Computed values

Cu$_3$TaSSe$_3$ (#160) by r2SCAN → elastic stiffness constant C$_{33}$ 62.90 GPa, elastic stiffness constant C$_{44}$ 27.74 GPa, polycrystalline Poisson's ratio ν (Hill average) 0.239, polycrystalline longitudinal sound velocity 3.450 km/s, transverse acoustic velocity v$_T$ in polycrystalline form 2.022 km/s, elastic Debye temperature θ$_D$ 237.2 K
calcium magnesium telluride Ca$_4$MgTe$_5$ (#166) by PET-MAD-S 1.6 (machine-learned potential) → lowest ω$_{opt}$(Γ) (< 0 if imaginary) 44.56 cm^-1
intermetallic BaSrPt (#216), Co replacing Pt, site fraction 1/8 by r2SCAN → substitutional energy 3.75 eV
rubidium chromium selenide RbCrSe$_2$ (#164), I replacing Se, site fraction 1/18 by mTASK → net spin magnetization integrated over the cell 28 μ_B, maximum site-projected spin moment 3.777 μ_B
δ-tungsten mononitride (#187) by r²SCAN-L → near-Fermi-level density of states (DOS, window half-width ≈ 0.4 eV) 0.533 states/eV per atom
barium bismuth aluminum oxide BaBi$_2$Al$_2$O$_7$ (#155), As replacing Bi, site fraction 1/8 by HISS → calculated maximum bandgap in the neighbourhood of the Fermi energy 4.972 eV, calculated ε(lowest unoccupied) − ε(highest occupied) 4.972 eV
lead selenide PbSe$_3$ (#62) by HSE06 → calculated maximum bandgap in the neighbourhood of the Fermi energy 0.440 eV, calculated ε(lowest unoccupied) − ε(highest occupied) 0.440 eV
cobalt hafnium silicide Co$_2$HfSi$_2$ (#139) by BLYP → near-Fermi-level density of states (DOS, window half-width ≈ 0.4 eV) 0.556 states/eV per atom
barium tantalum selenide BaTaSe$_3$ (#194) by GAM (remark: doubtful: it includes the strain energy of another functional's geometry) → formation energy -0.86 eV per atom
intermetallic Sc$_{12}$ZnIn$_3$ (#123) by r2SCAN → near-Fermi-level density of states (DOS, window half-width ≈ 0.4 eV) 1.378 states/eV per atom
WRu3SiGe (I4/mmm) by PET-OMat-S (machine-learned potential) → bulk modulus B 252 GPa
francium potassium silver telluride FrKAg$_2$Te$_2$ (#164), Bi replacing Te, site fraction 1/8 by PBEsol (remark: doubtful: the moment doesn't fit the electron count, so bands are partly filled on this k-mesh) → calculated ε(lowest unoccupied) − ε(highest occupied) 0.000 eV
intermetallic WPt$_3$Cu$_2$ (#123) by PBEsol → near-Fermi-level density of states (DOS, window half-width ≈ 0.4 eV) 0.612 states/eV per atom
Sn$_3$GeSi$_8$ (#156), C replacing Si (site 6 of 8), site fraction 1/24 by HSE06 (remark: doubtful: the run may have ended in a false, metastable or unconverged electronic or spin state) → calculated maximum bandgap in the neighbourhood of the Fermi energy 0.230 eV, calculated ε(lowest unoccupied) − ε(highest occupied) 0.230 eV
silver copper aluminum selenide AgCuAl$_2$Se$_4$ (#121) by PET-OMat-S (machine-learned potential) → bulk modulus B 59 GPa
plutonium dodecaboride (PuB$_{12}$) (#225) by r2SCAN → magnetic moment 0.34 μB per atom
barium oxide (BaO), (10$\bar{1}$0)-oriented film, approximately 8 Å thick, with Pb on the outermost Ba sites by HISS+SOC (remark: doubtful: the step to a band edge, which was taken from another method's bands, may not hold here) → calculated E$_g$^dir 2.762 eV
vanadium nitride (VN) (#109), (110) surface plane, slab thickness = 6.6 Å by MVS → ionization potential 3.08 eV
Ca$_6$HfSe$_6$S$_2$ (#139) by PET-OMAD-S (machine-learned potential) → formation energy -1.94 eV per atom
intermetallic Sc$_5$CoAg$_4$ (#123) by r²SCAN+rVV10 → mean atomic volume 18.8 Å^3/atom
MnGa2S2Se2 (P1) by r²SCAN+rVV10 → maximum site-projected spin moment 4.361 μ_B
NbWS$_2$Te$_2$, neutral S-on-Te antisite defect (next to 2 Nb and 1 W) in a sheet, periodic cell with 36 atoms by HSE06 → near-Fermi-level density of states (DOS, window half-width ≈ 0.4 eV) 0.328 states/eV per atom
In$_3$Al$_3$As$_4$Sb$_2$ (#8), neutral Sb-on-In antisite defect (next to 3 As and 1 Sb), 36-atom supercell, referenced to the pure elements by HSE06 (remark: doubtful: it includes the strain energy of another functional's geometry) → ΔE$_f$ 1.98 eV
vanadium ruthenium telluride VRuTe$_3$ (#148) by PET-OMat-S (machine-learned potential) → arithmetic mean of the Voigt and Reuss shear moduli 29.76 GPa, Hill-averaged Young's modulus 76.98 GPa, elastic stiffness constant C$_{11}$ 95.37 GPa, elastic stiffness constant C$_{12}$ 39.83 GPa, elastic stiffness constant C$_{13}$ 52.46 GPa, elastic stiffness constant C$_{33}$ 79.27 GPa
LaIr2Si2 (P4/nmm) by r2SCAN → mean atomic volume 17.6 Å^3/atom [expt.: LaIr2Si2 (I4/mmm): volume 17.18 Å³/atom (diffraction)]
intermetallic TiW$_3$ (#225), (110) surface plane, slab thickness = 6.7 Å by PBEsol → workfunction 4.83 eV
intermetallic Y$_2$IrNi (#11) by r²SCAN+rVV10 → formation energy -0.66 eV per atom
scandium niobate (ScNbO$_4$) (#15), (010) surface plane, slab thickness = 15.7 Å by r²SCAN+D3(BJ)-ATM (remark: doubtful: the cells may differ in a second way, such as a distortion that only some of them made, so their differences needn't come from the stated change) → surface energy per unit area 1.36 J/m2
iridium cobalt lead oxide IrCoPbO$_6$ (#149), neutral O vacancy, periodic cell with 27 atoms by r2SCAN (remark: doubtful: the cells may be in different spin or electronic states, so their differences needn't come from the stated change) → net spin magnetization integrated over the cell 5.614 μ_B
Mg2RuH6 (Fm-3m), (111) surface, 7.6 Å film by HSE12 → calculated E$_g$^dir 4.901 eV
Sr2Zn6Ga3, (10-10) film, about 13 Å thick (on the ordered crystal's own axes), with Al for the outermost Ga by SOGGA → workfunction 3.30 eV
intermetallic RuRh$_2$ (#139), (001) surface plane, slab thickness = 17.0 Å by HISS (remark: doubtful: it includes the strain energy of another functional's geometry) → surface energy per unit area 2.65 J/m2